DFT results

CdH6Rh (space group No. 148) / HSE / computed electronic band gap: 0.0 eV
Hf2NbAl (space group Cmcm), -3% uniaxial strain along [001] / MN12-SX / computed electronic band gap: 0.0 eV
Cu2ZnSiS2Se2 (space group Fmm2) / revM06 / computed electronic band gap: 3.6 eV
F6GeMg (space group No. 163) / DFT-LDA / computed electronic band gap: 5.6 eV
MgZn2O3 (space group I-4m2), +2% biaxial strain in the (110) plane / HSE06@PBE / computed electronic band gap: 3.1 eV [experimental value: MgZn2O3 (alloy, P63mc): band gap 3.99 eV (film, optical transmission)]
BrClCsO8Rb (space group No. 160) / rMGGAC / computed electronic band gap: 4.9 eV
CoFe5Ni (space group No. 8), -4.5% biaxial strain parallel to (100), zero out-of-plane strain / optB88-vdW / computed electronic band gap: 0.0 eV
anticotunnite Li2O, +1.5% biaxial strain parallel to (100) / HSE / computed electronic band gap: 7.2 eV [experimental value: unstrained Li2O (Fm-3m): band gap 8.0 eV]
CaInSn (space group No. 194), under 0.5 GPa pressure / HSE / computed electronic band gap: 0.0 eV
AuCs4O2RbTe (space group No. 123), using the Cs4RbAuO2Se cell parameters / RS-DDH / computed electronic band gap: 3.1 eV
Ge4SeTe3 (space group No. 6), +1.6% strain along [100], no Poisson relaxation / r2SCAN+rVV10 / computed electronic band gap: 0.3 eV
BGaN2 (space group No. 187), under 4 GPa pressure / HSE06+D3 / computed electronic band gap: 2.2 eV